Crystal, Space group, Case, Functional, Result, experiment
monoclinic ordered In0.625Al0.375P0.25Sb0.75, "Pm, No. 6", "silicon substitutional on phosphorus (next to 3 Al and 1 In), 1 in 4", PBEsol, length of lattice vector a 8.797 Å; b 4.350 Å; c 12.53 Å; average distance from the dopant site to its 4 nearest neighbors 2.503 Å; relative change in volume per atom 0.264 %, -
Bi2Se3, Pnma, -, PBEsol, length of lattice vector a 11.71 Å; b 4.106 Å; c 11.40 Å; calculated density 7.934 g/cm³; mean nearest-neighbor separation 2.797 Å; smallest interatomic separation 2.746 Å, "a = 11.83, b = 4.09, c = 11.62 Å (diffraction, on the paper's own axes); Bi2Se3 (R-3m): density = 7.7 g/cm³ (293 K)"
monoclinic Sc3Y2N5, "C2/m, No. 12", -, PBEsol, length of lattice vector a 10.32 Å; b 4.652 Å; c 7.310 Å, -
NbTe2, -, "tantalum substitutional on niobium in a sheet, 1 in 12", PBE, length of lattice vector a 3.689 Å; thickness between the outermost atoms 3.720 Å; average distance from the dopant site to its 6 nearest neighbors 2.807 Å; relative change in area per atom -0.127 %, -
rhombohedral MnS, "R-3m, No. 166", "chlorine substitutional on sulfur, 1 in 14", PBEsol, length of lattice vector a 3.563 Å; c 8.688 Å; average distance from the dopant site to its 6 nearest neighbors 2.737 Å; relative change in volume per atom -0.329 %, -
trigonal Al4Ga2PAs5, "P3m1, No. 156", "mercury substitutional on gallium (site 1 of 2), 25% Hg", PBEsol, length of lattice vector a 3.977 Å; c 19.93 Å; average distance from the dopant site to its 4 nearest neighbors 2.622 Å; relative change in volume per atom 1.474 %, -
Cd3S2Se, I4/mmm, "As substituting for S, 25% As", r2SCAN, length of lattice vector a 3.938 Å; c 16.72 Å; average distance from the dopant site to its 6 nearest neighbors 2.790 Å; relative change in volume per atom 1.559 %, -
hexagonal MoSSe, "P-6m2, No. 187", "antimony substitutional on molybdenum (next to 6 S), 1 in 8", r2SCAN+D3(BJ), length of lattice vector a 3.320 Å; c 12.50 Å; average distance from the dopant site to its 6 nearest neighbors 2.548 Å; relative change in volume per atom 3.950 %, -
GeBiSbTe4, -, 2D form, PBE, length of lattice vector a 4.298 Å; thickness between the outermost atoms 11.22 Å, -
tetragonal BaTe2, "I4/mcm, No. 140", "cesium substitutional on barium, 25% Cs", r2SCAN, length of lattice vector a 7.149 Å; c 9.666 Å; average distance from the dopant site to its 8 nearest neighbors 3.822 Å; relative change in volume per atom 4.182 %, -
monoclinic Si2CGe, "Cm, No. 8", -, PBE, length of lattice vector a 11.52 Å; b 3.448 Å; c 6.240 Å; calculated density 3.827 g/cm³; mean nearest-neighbor separation 2.042 Å; interaxial angle β in the conventional cell 99.57 deg, -
monoclinic ordered In0.5Al0.5As0.5Sb0.5, "Pm, No. 6", -, r2SCAN, length of lattice vector a 7.504 Å; b 4.329 Å; c 7.516 Å, -
monoclinic SnK2Cl6, -, "sodium substitutional on potassium, 1 in 8", PBEsol, length of lattice vector a 6.991 Å; b 7.306 Å; c 12.04 Å; average distance from the dopant site to its 8 nearest neighbors 3.156 Å; relative change in volume per atom -0.224 %, -
Pb3GeI8, -, 2D form, PBEsol, length of lattice vector a 4.431 Å; b 15.49 Å; mean nearest-neighbor separation 3.120 Å; thickness between the outermost atoms 3.800 Å; average distance from Ge to its 6 nearest neighbors 3.011 Å, -
marcasite FeTe2, -, -, PBEsol, length of lattice vector a 5.173 Å; b 6.161 Å; c 3.835 Å; calculated density 8.453 g/cm³; mean nearest-neighbor separation 2.515 Å; smallest interatomic separation 2.515 Å, "a = 5.29, b = 6.27, c = 3.86 Å (on the paper's own axes), density = 8.057 g/cm³ (frohbergite, calculated from X-ray cell)"
monoclinic ordered Ta1.5Nb0.5O5, "Pm, No. 6", -, PBEsol, length of lattice vector a 6.789 Å; b 3.861 Å; c 7.685 Å, -